First-principles data

In experiments on Al2O3 (corundum, R-3c), the Young's modulus is 380 GPa (synthetic). In experiments on Al2O3 (phase not stated), the shear modulus is 159 GPa (ceramic, 99.9 wt% alumina). PBE predicts that Al$_{2}$O$_{3}$ (Pbcn) has a shear modulus G of 144 GPa and a Young's modulus E of 358 GPa.
r2SCAN predicts that Li3LuSb2 (P-3m1) has a shear modulus G of 37.6 GPa and a Young's modulus E of 89 GPa.
r2SCAN gives ScAuZn (Cmcm) a shear modulus G of 42 GPa and a Young's modulus E of 111 GPa.
r²SCAN+rVV10 predicts that chalcopyrite ZnGeAs$_{2}$ (I$\bar{4}$2d) has a shear modulus G of 44 GPa and a Young's modulus E of 110 GPa.
r²SCAN+rVV10 predicts that LiTlPo (R$\bar{3}$m) has a shear modulus G of 8 GPa and a Young's modulus E of 22 GPa.
PBE gives PrSiB$_{3}$ (Pmmm) (spin-unpolarized) a shear modulus G of 73 GPa and a Young's modulus E of 185 GPa.
PBE predicts that TaReSi (Ima2) has a shear modulus G of 111 GPa and a Young's modulus E of 291 GPa.
r2SCAN predicts that ReNiOs (P2$_{1}$/m) has a shear modulus G of 160 GPa and a Young's modulus E of 418 GPa.
r2SCAN predicts that Ba$_{2}$ReO$_{3}$N (Immm) has a shear modulus G of 69.2 GPa and a Young's modulus E of 178 GPa.
r2SCAN predicts that V$_{3}$B$_{4}$ (Immm) has a shear modulus G of 249 GPa and a Young's modulus E of 582 GPa.
In the lab, Bi2Te3 (R-3m) shows a shear modulus of 18 GPa (polycrystal, 300 K, resonant ultrasound) and a Young's modulus of 32.4 GPa (single crystal, bulk, nanoindentation). r²SCAN+rVV10 gives Bi2Te3 (P-3m1) a shear modulus G of 15 GPa and a Young's modulus E of 37 GPa.
r2SCAN predicts that CuSCN (P63mc) has a shear modulus G of 16 GPa and a Young's modulus E of 44 GPa.
r²SCAN+rVV10 gives RbMn$_{3}$CrO$_{8}$ (P2/m) a shear modulus G of 33 GPa and a Young's modulus E of 83 GPa.
r2SCAN gives SrPt (Pm$\bar{3}$m) a shear modulus G of 27 GPa and a Young's modulus E of 71 GPa.
r²SCAN+rVV10 gives BaSnF4 (P4/nmm) a shear modulus G of 21 GPa and a Young's modulus E of 53 GPa.
r2SCAN gives TmCuAl (P$\bar{6}$2m) a shear modulus G of 52 GPa and a Young's modulus E of 133 GPa.